PbZrSn2O7 in #11 by PBEsol (remark: doubtful) => m_e* 0.85 m_0
In3Al2P2As3 in #44 by PBEsol => volume per atom 24.9 A^3/atom
Zr2Hf2S7Se in #8 by MACE-MPA-0 (machine-learned potential) => lowest zone-center optical phonon frequency (negative if imaginary) 42.97 cm^-1
Ni5Co2Sn in I4/mmm, at 5 GPa by r2SCAN => volume per atom 11.4 A^3/atom
BaFBr in P4/nmm, on the lattice of BaFCl by PBEsol (remark: without LO-TO splitting) => highest-frequency Γ mode without LO–TO splitting 288 cm^-1
IrSb in P63mc by r2SCAN+SOC => volume per atom 24.9 A^3/atom
C4OS5 in #7, under 4 GPa by PET-MAD-S 1.6+D3(BJ) (machine-learned potential) => volume per atom 15.1 A^3/atom; vs experimental value: C4OS5 (Pc) at ambient pressure: volume = 18.66 Å³/atom (294 K, diffraction)
Sc6In2CN in #123 by r2SCAN => near-Fermi-level density of states (DOS, window half-width ≈ 0.2 eV) 0.370 states/eV per atom, shear modulus (VRH average) 89.05 GPa, E_VRH 209.6 GPa, c11 226.0 GPa, c12 48.90 GPa, c13 48.84 GPa
C16H30Si2 in P-1, at 2 GPa by PET-OMAD-S+D3(BJ) (machine-learned potential) => lowest zone-center optical phonon frequency (negative if imaginary) 66.30 cm^-1
Cr4FeCoAl6 in #38 by PET-OMat-S (machine-learned potential) (remark: not the ground state) => shear modulus (VRH average) 74.37 GPa, E_VRH 189.3 GPa, ν_H 0.273, longitudinal sound velocity v_l (polycrystalline) 6.817 km/s, aggregate shear-wave velocity V_S 3.812 km/s, Debye temperature derived from elastic moduli 535.9 K
K2PdS2 in #55 by PBEsol (remark: without LO-TO splitting) => highest-frequency Γ mode without LO–TO splitting 326 cm^-1
Li2BaGeO4 in #121 by HLE16 (remark: doubtful) => harmonic average of the effective mass of holes over crystal directions 1.614 m_0
Hf2Sn in I4/mmm, +1.5% biaxial strain in the (001) plane by LDA (remark: doubtful: the average over energy may be far from the value at the Fermi level itself, and can even change the other way) => near-Fermi-level density of states (DOS, window half-width ≈ 0.2 eV) 0.527 states/eV per atom
Fe2Co in #164, biaxially strained by +1.2% in the (0001) plane by WC => near-Fermi-level density of states (DOS, window half-width ≈ 0.2 eV) 0.694 states/eV per atom, Fermi-surface average of v_F 3.977 10⁵ m/s, degree of spin polarisation around E_F -38.83 %, highest spin moment of any atom 2.540 Bohr magnetons
Zr2B3 in #63, +2% strain applied along the [001] axis by LDA => near-Fermi-level density of states (DOS, window half-width ≈ 0.2 eV) 0.404 states/eV per atom
K2AgAuS2 in P-6m2 by r2SCAN => volume per atom 24.8 A^3/atom
MgScAlTe4 in #82, +0.5% strain applied along the [110] axis by GLLB-SC => calculated direct gap E_g,dir 2.989 eV
Mo3Co3Ag in R3m, at 8 GPa by MACE-MPA-0 (machine-learned potential) => volume per atom 13.6 A^3/atom
Mg2HgCdSe4 in #156 by MACE-MPA-0 (machine-learned potential) => lowest zone-center optical phonon frequency (negative if imaginary) 26.31 cm^-1
Mo2RhCu5 in #38 by HSE06 => near-Fermi-level density of states (DOS, window half-width ≈ 0.2 eV) 0.509 states/eV per atom
B8 MgTe, biaxially strained by +1.5% in the (0001) plane by TPSS => m_e* 0.29 m_0
Rb3NbO4 in #121 by PBEsol => m_e* 0.57 m_0
LaAu2Hg2 in #139 by MACE-MPA-0 (machine-learned potential) => lowest zone-center optical phonon frequency (negative if imaginary) 30.33 cm^-1
CdAuP in #194 by PBEsol => near-Fermi-level density of states (DOS, window half-width ≈ 0.2 eV) 0.321 states/eV per atom